SevenNet-0 (machine-learned potential) predicts that rhombohedral Sc<sub>2</sub>GaAlO<sub>6</sub> (R-3, #148) has a volume per atom of 10.5 A^3/atom. r2SCAN+D3(BJ) predicts that As substituting for Se (next to 3 Nb) in NbMo3S4Se4 (P-6m2) (1 in 16) has a N(E) within ~0.4 eV of E<sub>F</sub> of 0.220 states/eV per atom. N12-SX predicts that tetragonal cadmium sulfide(1 1 0) (P4<sub>2</sub>/mnm, #136) (17.5 Å film) has a calculated lowest direct bandgap of 0.518 eV. In the lab, bulk CdS (P63mc) shows a band gap of 2.58 eV (at 1.3 K). r²SCAN predicts that Na substituting for Mg (site 1 of 3) in Mg3ZnO4 (Cm) (1 in 12) has a unit-cell edge length a of 11.77 angstrom, a cell parameter along the b axis of 3.282 angstrom, a c-axis lattice parameter of 5.688 angstrom, an average distance from the dopant site to its 4 nearest neighbors of 2.181 angstrom and a ΔV<sub>atom</sub>/V<sub>atom</sub> of 1.730 %.